DFT results

1. AgGeP2 in I-42d: r2SCAN+SOC theoretical band gap 0.00 eV
2. MgCu4Sn in F-43m, -2% biaxial strain in the (001) plane: GGA-PBEsol volume per atom 13.7 Å3/atom
3. Zr2IClBr4 in Pm: vdW-DF-cx enthalpy of formation -1.89 eV/atom
4. calcium monophosphide in C2/m, cell parameters taken from BaP: HSE06 hybrid DFT theoretical lowest direct band-gap energy E_dir 0.748 eV
5. AsCu3S4 in P-43m, -2% [110] uniaxial strain: HISS volume per atom 18.1 Å3/atom [observed: unstrained AsCu3S4 (Pmn21): volume 18.46 Å³/atom (diffraction)]
6. TaCu3 in Pm-3m: RPA@PBEsol (remark: doubtful: it includes the strain energy of another functional's geometry) enthalpy of formation 0.35 eV/atom
7. Ag2CdS2Se2Si in Fmm2: BEEF-vdW enthalpy of formation -0.42 eV/atom
8. ordered In0.625Al0.125Ga0.25N in Cm: r2SCAN meta-GGA maximum zone-centre phonon frequency ω_max of the modelled cell 691.1 cm-1, mixing enthalpy with respect to Cm In5Al3N8 and Cm In5Ga3N8 1.641 meV/atom